Simulation summary

| crystal | symmetry | case | observed | functional | remark | result |
|---|---|---|---|---|---|---|
| orthorhombic W2In2BC | Amm2, orthorhombic | - | - | PET-MAD-S 1.6 (machine-learned potential) | - | formation energy from the elements 0.4 eV/atom |
| orthorhombic Na2MgSe2 | Ibam, orthorhombic | - | - | GGA-PBEsol | - | Debye temperature from elastic wave velocities 211.7 K |
| monoclinic InTlAlAs3 | Cm, monoclinic | - | - | PW91 | doubtful: it includes the strain energy of another functional's geometry | formation energy from the elements -0.2 eV/atom |
| monoclinic ScAl3N4 | Pm, monoclinic | - | - | GGA-PBE | - | ΔE relative to the Cm ordered structure (42% unlike pairs) -13.96 meV atom⁻¹ |
| tetragonal Hf2GeSiTe2 | P-4m2, tetragonal | (001) biaxial strain, ε = +1% | - | PET-MAD-S 1.6 (machine-learned potential) | doubtful: it relaxed to a cell whose proportions differ from the given one's by over 8% | volume per atom 23 A^3/atom |
| monoclinic MgMnZnN3 | Cc, monoclinic | ISPIN = 1 | - | optB88-vdW | doubtful | density of states within about 0.4 eV of the Fermi energy 0.600 states/eV per atom |
| trigonal PbMgS2 | P3m1, trigonal | - | - | GGA-PBEsol | - | electron effective mass 0.47 mₑ |
| monoclinic CoNi3SiGe3 | Pm, monoclinic | +4.5% shear deformation between [100] and [010] | - | GGA-PBEsol | - | ⟨dNN⟩ 2.293 Å; distance from cobalt to the closest atom in its first coordination shell 2.286 Å; first-shell Co bond distance (max.) 2.794 Å |
| orthorhombic lead scandium niobate (Pb2ScNbO6) | Amm2, orthorhombic | - | - | GGA-PBEsol | - | volume per atom 14 A^3/atom |
| tetragonal Mg3ZnO4 | P4/mmm, tetragonal | at 5 GPa | - | PBE0+D3(BJ)-ATM | - | theoretical band gap Eg 5.4 eV |
| tetragonal BiCoS3 | P4mm, tetragonal | +2% axial strain along [001] at fixed cross-section | - | GGA-PBEsol | - | ⟨dNN⟩ 2.310 Å; distance from bismuth to the closest atom in its first coordination shell 2.824 Å; first-shell Bi bond distance (max.) 3.054 Å |
| TbCr6Ge6 | P6/mmm | - | - | GGA-PBE | - | formation energy from the elements -0.2 eV/atom |
| YSc4InN6 | Amm2 | -1.2% biaxial strain in the (001) plane | - | r²SCAN | - | volume per atom 14 A^3/atom |
| Hf2Zr3S10 | - | nanosheet, ε_biax = +1.2% in plane | - | PET-MAD-S 1.6 (machine-learned potential) | without LO-TO splitting | top zone-centre optical mode 343 1/cm |
| Sn4Ge3Si5 | Cm | - | - | PET-OMAD-S (machine-learned potential) | - | lowest zone-centre optic mode frequency (negative when imaginary) 24.90 1/cm |
| tetragonal CaPb2Zr3O9 | P4mm, tetragonal | - | - | GGA-PBEsol | - | electron effective mass 0.46 mₑ |
| trigonal WMoS2Se2 | P3m1, trigonal | (0001) biaxial strain, ε = -3.6% | - | PET-OMat-S+D3(BJ) (machine-learned potential) | - | strain energy Es 39.28 meV atom⁻¹; mean in-plane stress σ∥ (positive = tensile) -9.996 GPa |
| orthorhombic PtCo2Ge6 | Immm, orthorhombic | - | - | GGA-PBEsol | - | density of states within about 0.2 eV of the Fermi energy 0.324 states/eV per atom |
| TiO2(B) | C2/m | -3% uniaxial strain along [010] | unstrained TiO2 (P42/mnm): volume 10.38 Å³/atom (diffraction) | PET-OMat-S (machine-learned potential) | - | volume per atom 12 A^3/atom |
| monoclinic Ti3PtGe4 | Pm, monoclinic | - | - | GGA-PBE | - | density of states within about 0.2 eV of the Fermi energy 0.525 states/eV per atom |
| CdHg4Te5 | I-4m2 | - | Hg0.8Cd0.2Te (alloy, F-43m): band gap 0.16 eV (298 K, optical absorption) | RPBE | - | theoretical band gap Eg 0.0 eV |
| hexagonal lithium cobalt oxide (LiCoO2) | P6_3mc, hexagonal | - | - | PBE0 | - | theoretical band gap Eg 4.9 eV |
| GeBi2Se2Te2 | Imm2 | - | - | GGA-PBEsol | - | volume per atom 30 A^3/atom |
| tetragonal BaLuNi2O5 | P4/mmm, tetragonal | - | - | r²SCAN | - | magnetization M 0.3 μ_B/atom |
| orthorhombic Hf2Ti2VN5 | Imm2, orthorhombic | - | - | DFT-LDA | doubtful | largest local spin magnetic moment μ_spin 0.000 Bohr magnetons |
| fluorite-type silica | - | - | SiO2 (P42/mnm): optical gap 8.75 eV (single crystal, 290 K, optical absorption threshold) | TPSS | - | theoretical smallest valence-to-conduction band gap at the same k-point 2.187 eV |
| monoclinic Pt4GeSi3 | Cm, monoclinic | +4.5% shear deformation between [100] and [001] | - | GGA-PBEsol | - | theoretical band gap Eg 0.0 eV |
| rhombohedral TaCu | R-3m, rhombohedral | - | - | EAM (force field) | - | elastic constant C11 220.7 GPa; elastic constant C12 108.3 GPa; elastic constant C13 48.65 GPa; elastic constant C33 220.2 GPa; elastic constant C44 23.11 GPa |
| monoclinic ScAl2B5N8 | Cm, monoclinic | - | - | DFT-LDA | doubtful: it includes the strain energy of another functional's geometry | formation energy from the elements -1.2 eV/atom |
| trigonal InScN2 | P3m1, trigonal | +2% axial strain along [1-100] at fixed cross-section | - | rev-vdW-DF2 | - | strain energy Es 3.977 meV atom⁻¹; uniaxial stress (tension positive) 4.148 GPa |
| trigonal InGaAlN3 | P3m1, trigonal | - | - | SevenNet-l3i5 (machine-learned potential) | - | volume per atom 13 A^3/atom |
| tetragonal Mg6ZnSn | P4/mmm, tetragonal | - | - | SevenNet-0 (machine-learned potential) | - | lowest zone-centre optic mode frequency (negative when imaginary) 55.60 1/cm |